First-principles data

Task: estimate the DFT-PBEsol result for Co<sub>6</sub>Ge<sub>5</sub>Al [Cmmm].
Answer: speed of sound (longitudinal, polycrystalline) 5.345 km/s, transverse elastic wave velocity in the polycrystal 2.393 km/s and elastic-constant Debye temperature T<sub>D</sub> 353.0 K

Task: estimate the HSE06+D3 result for C9H10P2 [P21].
Answer: mass per unit volume 1.252 g/cm^3, avg. NN distance r<sub>NN</sub> 1.174 Å, cell parameter a 5.154 Å, b 10.33 Å, c-axis lattice parameter 9.060 Å and β (conventional cell) 97.72 deg

Task: estimate the r2SCAN-L result for FeAlSi<sub>2</sub> [Cmcm] (remark: doubtful: it includes the strain energy of another functional's geometry).
Answer: formation energy per atom -0.17 eV per atom

Task: estimate the MACE-MPA-0 (machine-learned potential) result for MgGeS<sub>3</sub> [C2/c] (remark: without LO-TO splitting).
Answer: highest Γ-point phonon frequency 374 cm⁻¹

Task: estimate the DFT-HSE06 result for AuSn<sub>4</sub>InSb<sub>4</sub> [P2] (pressure: 1.5 GPa).
Answer: calculated E<sub>gap</sub> 0.00 eV

Q: What does v2-sregTM give for Zr<sub>4</sub>NiGa [P4/mcc] (pressure: 6 GPa)?
A: The calculated E<sub>gap</sub> is 0.00 eV.

Task: estimate the DFT-PBEsol result for KBiRu2O6 [P4/mmm].
Answer: elastic stiffness coefficient c<sub>33</sub> 397.2 GPa, elastic stiffness coefficient c<sub>44</sub> 68.99 GPa, Poisson's ratio from the Hill-averaged bulk and shear moduli 0.321, speed of sound (longitudinal, polycrystalline) 6.342 km/s, transverse elastic wave velocity in the polycrystal 3.255 km/s and elastic-constant Debye temperature T<sub>D</sub> 474.4 K

Task: estimate the r2SCAN50 result for C<sub>2</sub>H<sub>8</sub>MgN<sub>2</sub>O<sub>4</sub>Se<sub>2</sub> [P2<sub>1</sub>/c] (pressure: 8 GPa).
Answer: calculated smallest valence-to-conduction band gap at the same k-point 7.168 eV

Task: estimate the DFT-HSE06 result for stannite Cu2ZnGeSe4 [I-42m] (+2% uniaxial strain along [110]).
Answer: V/N 22.3 A^3/atom
When unstrained Cu2ZnGeSe4 (I-42m) is measured, the volume is 21.73 Å³/atom (diffraction).

Q: What does PBEsol+DMFT give for Cr3Ge [Fm-3m] (+0.5% biaxial strain in the (111) plane)?
A: The largest long-lived d-shell local moment in the paramagnetic state is 0.643 μB, the largest equal-time local magnetic moment of any d shell is 2.116 μB and the quasiparticle mass enhancement is 1.627.

Task: estimate the DFT-PBEsol result for scheelite-type YVO4 [I41/a] (-4.5% uniaxial strain along [001], other dimensions held) (remark: doubtful).
Answer: harmonic mean of the directional hole effective masses 2.004 m_e

Task: estimate the DFT-r2SCAN result for Sn<sub>2</sub>O [P4<sub>2</sub>/mnm].
Answer: V/N 21.7 A^3/atom

Task: estimate the N12 result for Sc<sub>2</sub>CuAgO<sub>4</sub> [C2/m] (pressure: 1.5 GPa).
Answer: calculated E<sub>gap</sub> 2.33 eV

Task: estimate the G0W0+BSE result for GeH<sub>4</sub> (monogermane) [C2/c].
Answer: median optical transition energy E<sub>med</sub> 5.896 eV

Task: estimate the DFT-r2SCAN result for Ag<sub>3</sub>TlGa<sub>2</sub>S<sub>6</sub> [I-4].
Answer: mass per unit volume 5.199 g/cm^3, avg. NN distance r<sub>NN</sub> 2.377 Å, cell parameter a 5.806 Å, c-axis lattice parameter 32.59 Å and average nearest-neighbor distance at the 4-coordinate S site 2.467 Å

Q: What does DFT-r2SCAN give for IrSn<sub>4</sub> [Ccce] (uniaxial [001] strain of -1%)?
A: The V/N is 23.1 A^3/atom.
When unstrained IrSn4 (I41/acd) is measured, the volume is 22.66 Å³/atom (diffraction).

Q: What does DFT-PBEsol give for CoF<sub>3</sub> (cobaltic fluoride) [Pm-3m]?
A: The magnetization M is 0.75 μB/atom.

Task: estimate the OFR2 result for ZrCo<sub>5</sub> [F-43m] (remark: doubtful: it includes the strain energy of another functional's geometry).
Answer: formation energy per atom -0.14 eV per atom

Task: estimate the r2SCAN+D3(BJ) result for C<sub>10</sub>H<sub>2</sub>Cl<sub>2</sub>O<sub>2</sub>S<sub>2</sub> [P2<sub>1</sub>/c] (pressure: 2 GPa).
Answer: cell parameter a 3.592 Å, b 19.24 Å, c-axis lattice parameter 13.06 Å, mass per unit volume 2.136 g/cm^3, avg. NN distance r<sub>NN</sub> 1.349 Å and shortest bond length from H to its first coordination sphere 1.075 Å
In experiments on C10H2Cl2O2S2 (P21/c), a = 3.851, b = 19.822, c = 13.742 Å (single crystal, 100 K, single-crystal X-ray diffraction, on the paper's own axes).

Q: What does rev-vdW-DF2 give for Li<sub>2</sub>RhGa [F-43m]?
A: The lowest zone-centre optic mode frequency (negative when imaginary) is 180.5 cm⁻¹.

Q: What does mBEEF give for Sb<sub>3</sub>Se<sub>4</sub> [R-3m]?
A: The density of states within about 0.2 eV of the Fermi energy is 0.413 states/eV per atom.

Task: estimate the DFT-HSE06 result for Na<sub>2</sub>PbSiSe<sub>4</sub> [I-42m].
Answer: formation energy per atom -0.83 eV per atom

Task: estimate the DFT-PBEsol result for Mn2InN [P63/mmc] (remark: not the ground state; without LO-TO splitting).
Answer: highest Γ-point phonon frequency 490 cm⁻¹

Task: estimate the DFT-HSE06 result for TaNb<sub>2</sub>MoC<sub>4</sub> [P1] (ordered variant in P1) (remark: doubtful: it includes the strain energy of another functional's geometry).
Answer: relative energy vs. C2/m ordering -11.12 meV per atom

Q: What does HSE12s give for Hf<sub>5</sub>Pt<sub>4</sub>Au [P4/mmm]?
A: The V/N is 18.6 A^3/atom.

Q: What does GW (G0W0@LDA) give for NaMgSb [P4/nmm] (uniaxial [110] strain of +2%)?
A: The calculated smallest valence-to-conduction band gap at the same k-point is 1.755 eV.

Task: estimate the r2SCAN+D3(BJ) result for C<sub>4</sub>H<sub>4</sub>Cl<sub>2</sub>HgN<sub>2</sub>O [P2<sub>1</sub>/c] (pressure: 4.5 GPa).
Answer: V/N 11.1 A^3/atom
Experiment gives C4H4Cl2HgN2O (P21/c) at ambient pressure a volume of 13.60 Å³/atom (295 K, diffraction).

Q: What does AM05 give for TiMnAs [P-62m] (parallel spins)?
A: The calculated E<sub>gap</sub> is 0.00 eV.

Q: What does SevenNet-0 (machine-learned potential) give for Pb<sub>2</sub>FeTaO<sub>6</sub> (lead ferrotantalate) [P4/mmm] (biaxial ε<sub>∥</sub> = -3.6%, (110) plane) (remark: not the ground state)?
A: The V/N is 12.7 A^3/atom.

Q: What does DFT-r2SCAN give for V<sub>5</sub>Se<sub>2</sub>S<sub>2</sub> [C2/m]?
A: The density of states within about 0.2 eV of the Fermi energy is 0.646 states/eV per atom.

Q: What does SevenNet-l3i5 (machine-learned potential) give for Co4IrNiAl6 [P4mm]?
A: The shear modulus (VRH average) is 74.19 GPa, the E<sub>VRH</sub> is 194.4 GPa, the elastic stiffness coefficient c<sub>11</sub> is 229.9 GPa, the elastic stiffness coefficient c<sub>12</sub> is 130.6 GPa, the elastic stiffness coefficient c<sub>13</sub> is 142.9 GPa and the elastic stiffness coefficient c<sub>33</sub> is 246.3 GPa.

Task: estimate the DFT-PBEsol result for Cd<sub>2</sub>Hg<sub>3</sub>ZnS<sub>6</sub> [Cm].
Answer: formation energy per atom -0.45 eV per atom